{"formula": "WMoTe4", "sg": "P-3m1", "case": "uniaxial strain ∥ [0001]: +2%", "xc": "HSE06@PBE", "calculated smallest valence-to-conduction band gap at the same k-point [eV]": 1.479}
{"formula": "Ga8Se5S3", "sg": "Cm", "case": "biaxial ε∥ = -2.4%, (100) plane", "xc": "optB88-vdW", "calculated smallest valence-to-conduction band gap at the same k-point [eV]": 1.717}
{"formula": "Cd3AlGaSnO8", "sg": "Cm", "case": "+2% biaxial strain in the (010) plane", "xc": "DFT-PBE", "calculated smallest valence-to-conduction band gap at the same k-point [eV]": 0.517}
{"formula": "MoWSSe3", "sg": "P3m1", "xc": "GFN1-xTB (tight binding)", "remark": "doubtful: it relaxed to a cell whose proportions differ from the given one's by over 8%", "calculated smallest valence-to-conduction band gap at the same k-point [eV]": 0.939}
{"formula": "CsInTi2O6", "sg": "I-42m", "case": "under 4 GPa pressure", "xc": "WC", "calculated smallest valence-to-conduction band gap at the same k-point [eV]": 1.566}
{"formula": "SnPtS4", "sg": "P2/m", "case": "at 1 GPa", "xc": "HSE06@PBE", "calculated smallest valence-to-conduction band gap at the same k-point [eV]": 1.433}
{"formula": "LiCa2YTi4O12", "sg": "I4/mmm", "case": "under 4 GPa pressure", "xc": "B3LYP", "calculated smallest valence-to-conduction band gap at the same k-point [eV]": 3.863}
{"formula": "BiTeCl", "case": "two-dimensional structure, uniaxially strained by +1.6% along a shortest lattice vector, transverse dimensions unchanged", "xc": "HSE06+D3(BJ)", "calculated smallest valence-to-conduction band gap at the same k-point [eV]": 2.439}
{"formula": "La2O3", "sg": "P-3m1", "case": "biaxial ε∥ = -2.4%, (10-10) plane", "measured": "La2O3 (C-form, Ia-3): optical gap 5.6 eV (film, onset of strong absorption, UV absorption edge)", "xc": "HSE06@PBE", "calculated smallest valence-to-conduction band gap at the same k-point [eV]": 5.735}
{"formula": "TiSiO4", "sg": "Cmmm", "case": "biaxial ε∥ = -1.6%, (010) plane", "xc": "GW (G₀W₀@PBE)", "calculated smallest valence-to-conduction band gap at the same k-point [eV]": 2.826}
{"formula": "HfSnSi2O8", "sg": "I-4m2", "case": "biaxial ε∥ = +1%, (110) plane", "xc": "DFT-PBEsol", "calculated smallest valence-to-conduction band gap at the same k-point [eV]": 2.753}
{"formula": "Mg2Cd2I5Cl3", "case": "two-dimensional structure, +1% equibiaxial in-plane strain", "xc": "DFT (LDA)", "calculated smallest valence-to-conduction band gap at the same k-point [eV]": 2.220}
{"formula": "AlB2P3", "sg": "P3m1", "case": "uniaxial strain ∥ [0001]: +0.5%", "xc": "DFT-PBE", "calculated smallest valence-to-conduction band gap at the same k-point [eV]": 1.437}
{"formula": "beta-Cu2HgI4", "sg": "I-42m", "case": "biaxial ε∥ = +1.2%, (100) plane", "measured": "Cu2HgI4 (I-42m): band gap 1.96 eV (film, optical measurement)", "xc": "DFT (LDA)", "calculated smallest valence-to-conduction band gap at the same k-point [eV]": 0.762}
{"formula": "γ-InSe", "sg": "R3m", "measured": "smallest direct gap 1.35 eV (rhombohedral)", "xc": "HSE06+D3(BJ)-ATM", "calculated smallest valence-to-conduction band gap at the same k-point [eV]": 1.007}
{"formula": "PtSSe", "case": "sheet", "xc": "GFN1-xTB (tight binding)", "calculated smallest valence-to-conduction band gap at the same k-point [eV]": 1.381}